DFT results

[DFT (PBE)] NbWO4 (space group Cmmm): electronic DOS in a window of about ±0.2 eV centered on the Fermi energy = 0.480 states/eV per atom
[DFT (PBEsol)] MgCd3 (space group Pm-3m): electronic DOS in a window of about ±0.2 eV centered on the Fermi energy = 0.366 states/eV per atom, average v_F = 12.43 10⁵ m/s, Hill-averaged shear modulus G_H = 12.30 GPa, modulus of elasticity (Hill average) = 34.44 GPa, single-crystal elastic constant C11 = 80.67 GPa, single-crystal elastic constant C12 = 45.51 GPa [measured: MgCd3 (P63/mmc): shear modulus 11 GPa (Voigt average from measured stiffnesses)]
[DFT (r2SCAN)] SnSi3C2Ge2 (space group Cmm2), at 2.5 GPa: cell length a = 6.289 Å, cell parameter along the b axis = 7.677 Å, length of lattice vector c = 5.277 Å, calculated density = 4.853 g/cm3, average nearest-neighbor distance = 2.067 Å, shortest Si–neighbor distance in the first coordination shell = 1.890 Å
[DFT (r2SCAN)] CrNbO4 (space group I-4m2), +0.5% biaxial strain in the (110) plane: out-of-plane strain normal to (110) = -0.512 %
[optB88-vdW] Sc2CoMoO6 (space group C2/m): electronic DOS in a window of about ±0.2 eV centered on the Fermi energy = 0.597 states/eV per atom, spin polarization near E_F = 15.42 %, highest spin moment of any atom = 1.851 μB
[DFT (LDA)] HfSnNbS6 (space group P3m1): electronic DOS in a window of about ±0.2 eV centered on the Fermi energy = 0.280 states/eV per atom
[DFT (PBEsol)] MnFe2Ni9 (space group P-3m1), +1.5% [11-20] uniaxial strain: average volume per atom = 10.7 Å³ per atom
[DFT (PBE)] Sr3HfSn2S9 (space group Cmmm) (remark: doubtful): electronic DOS in a window of about ±0.4 eV centered on the Fermi energy = 0.231 states/eV per atom
[DFT (LDA)] YNiCu (space group Imma) (remark: doubtful: it includes the strain energy of another functional's geometry): formation energy from the elements = -0.26 eV per atom
[DFT (PBEsol)] hcp Y (remark: without LO-TO splitting): maximum zone-center phonon frequency (no LO-TO splitting) = 154 cm-1
[DFT (r2SCAN)] LiAuO (space group Fddd): lowest ω_opt(Γ) (< 0 if imaginary) = -161.6 cm-1
[r2SCAN+D3(BJ)] InGaPSb (space group P3m1), -1% equibiaxial strain in (0001): electronic DOS in a window of about ±0.2 eV centered on the Fermi energy = 0.132 states/eV per atom
[DFT (PBEsol)] PtHgPb4 (space group I422) (remark: without LO-TO splitting): maximum zone-center phonon frequency (no LO-TO splitting) = 154 cm-1
[DFT (r2SCAN)] V2TaMoSi4 (space group Pmm2): formation energy from the elements = -0.26 eV per atom
[SevenNet-l3i5 (machine-learned potential)] MgMnCo2Ag2 (space group P21/m): average volume per atom = 14.6 Å³ per atom
[PET-OMat-S (machine-learned potential)] YScIn2N4 (space group Fmmm): formation energy from the elements = -0.77 eV per atom
[LAK] MoPt2-type VPt2, -1.2% equibiaxial strain in (100): electronic DOS in a window of about ±0.2 eV centered on the Fermi energy = 0.640 states/eV per atom, average v_F = 4.879 10⁵ m/s
[DFT (PBEsol)] HfZrO4 (space group Pc), at 7.5 GPa: cell length a = 5.003 Å, cell parameter along the b axis = 5.184 Å, length of lattice vector c = 5.116 Å, calculated density = 8.443 g/cm3, average nearest-neighbor distance = 2.050 Å
[DFT (PBEsol)] Fe3PtPd (space group P4mm), on the lattice of Fe3PtNi: total magnetic moment per atom = 1.65 μB per atom
[GFN1-xTB (tight binding)] wurtzite BP, at 2.5 GPa: average volume per atom = 11.8 Å³ per atom [measured: BP (F-43m) at ambient pressure: volume 11.68 Å³/atom (diffraction)]
[PBE+D3(BJ)] HfZrF8 (space group P2): calculated density = 5.637 g/cm3, average nearest-neighbor distance = 2.119 Å, cell length a = 4.986 Å, cell parameter along the b axis = 4.974 Å, length of lattice vector c = 5.538 Å, mean radius of the first coordination shell around the fluorine site = 2.123 Å
[PET-OMat-S+D3(BJ) (machine-learned potential)] Mo4Se7Te (space group Cm), -1% [001] uniaxial strain: average volume per atom = 20.3 Å³ per atom
[DFT (PBEsol)] ZrMoCS (space group P63mc), P3m1 configuration, 100% heteroatomic pairs: calculated density = 7.008 g/cm3, average nearest-neighbor distance = 2.294 Å
[DFT (PBEsol)] Sr2TiSnO6 (space group P4/mmm) (remark: doubtful): hole eff. mass (directional harmonic avg.) = 1.104 mₑ
[HSEsol] HfSi5Ge6 (space group P3m1): calculated VBM–CBM gap = 0.51 eV
[HSE06@PBE] SnPbSeTe, sheet (remark: doubtful): conduction band minimum below the vacuum level = 3.47 eV
[DFT (r2SCAN)] SnSi7 (space group P-43m), using the Si7Ge cell parameters: ν (Hill average) = 0.268, longitudinal sound velocity v_l (polycrystalline) = 7.781 km/s, polycrystalline transverse sound velocity = 4.378 km/s, Debye temperature from elastic constants = 530.7 K
[DFT (PBEsol)] Cd2Zn2S3Se (space group P3m1), +1.5% equibiaxial strain in (0001): cell length a = 4.035 Å, length of lattice vector c = 13.12 Å, calculated density = 4.764 g/cm3, average nearest-neighbor distance = 2.415 Å, shortest Zn–neighbor distance in the first coordination shell = 2.321 Å, longest Zn–neighbour distance in the first coordination sphere = 2.421 Å
[DFT (PBEsol)] LaIrGe3 (space group I4mm), +1% equibiaxial strain in (001): electronic DOS in a window of about ±0.2 eV centered on the Fermi energy = 0.321 states/eV per atom, energy relative to the unstrained structure = 2.228 meV/atom, average in-plane stress (tensile positive) = 1.839 GPa
[RPBE] InAu2N (space group P4/mmm): B_0 = 47 GPa
[SevenNet-l3i5+D3(BJ) (machine-learned potential)] WMoSe4 (space group P21/m): average volume per atom = 20.5 Å³ per atom
[HSE06@PBE] RbLiTa2O6 (space group Amm2), -2% biaxial strain in the (001) plane: calculated lowest direct bandgap = 4.918 eV